Computed values

Within r2SCAN meta-GGA, Mg2GeSiO6 [R3] (remark: doubtful: it includes the strain energy of another functional's geometry) is found to have an enthalpy of formation of -2.69 eV/atom. Within GGA-PBE, stannite Cu2FeSnS4 is found to have an enthalpy of formation of -0.34 eV/atom. In experiments on it, the formation enthalpy is -417.3 kJ/mol (298.15 K, calorimetry of reaction from binary sulfides). Within vdW-DF2, HfMoCN [P3m1] (remark: doubtful: it includes the strain energy of another functional's geometry) is found to have an enthalpy of formation of -0.62 eV/atom. K2AuMnCl6 [P-3m1] was studied in GGA-PBE, where its enthalpy of formation equals -1.18 eV/atom. Within GGA-PBEsol, Zn2GaAl3O8 [R-3m] is found to have an enthalpy of formation of -2.49 eV/atom. ScTaIn2 [Cmmm] was studied in PET-OMat-S (machine-learned potential), where its enthalpy of formation equals -0.09 eV/atom. Within GGA-PBEsol, Pb3Sn2ZnS6 [P4mm] is found to have an enthalpy of formation of -0.47 eV/atom. BaSrZr2O6 [Imm2] was studied in GGA-PBEsol, where its enthalpy of formation equals -3.52 eV/atom. TiInP2 [P4/mmm] was studied in r2SCAN meta-GGA, where its enthalpy of formation equals -0.46 eV/atom. Within SevenNet-0+D3(BJ) (machine-learned potential), Ag2BaMgP2O8 [P-3m1] is found to have an enthalpy of formation of -2.20 eV/atom. Within PET-OMat-S (machine-learned potential), Cd4SnSe4Te [R3m] is found to have an enthalpy of formation of -0.43 eV/atom. Within optB86b-vdW, HfSnS3Se [P3m1] (remark: doubtful: it includes the strain energy of another functional's geometry) is found to have an enthalpy of formation of -1.09 eV/atom.